Simulation summary

Task: estimate the DFT-r2SCAN result for O3-NaO2Rh.
Answer: theoretical E_gap 1.72 eV
Experiment gives it a band gap of 1.8 eV (298 K, UV-vis diffuse reflectance).

Task: estimate the DFT-HSE06 result for KLiZnO2 (Pnma).
Answer: theoretical E_gap 3.86 eV

Q: What does DFT-HSE06 give for F6PbRa2 (Imm2)?
A: The theoretical E_gap is 6.37 eV.

Q: What does DFT-r2SCAN give for SrIn3Sn2 (Cmmm)?
A: The theoretical E_gap is 0.00 eV.

Task: estimate the DFT-HSE06 result for AlLaPbS4 (P2_1).
Answer: theoretical E_gap 3.20 eV

Q: What does DFT-HSE06 give for Bi4O7 (P-1)?
A: The theoretical E_gap is 2.18 eV.
Experiment gives it a band gap of 1.89 eV (optical gap quoted from earlier work).

Task: estimate the DFT-HSE06 result for CdInTe2 (I-42m).
Answer: theoretical E_gap 0.00 eV

Q: What does DFT-r2SCAN give for NaHg2O2Br (P6222)?
A: The theoretical E_gap is 2.21 eV.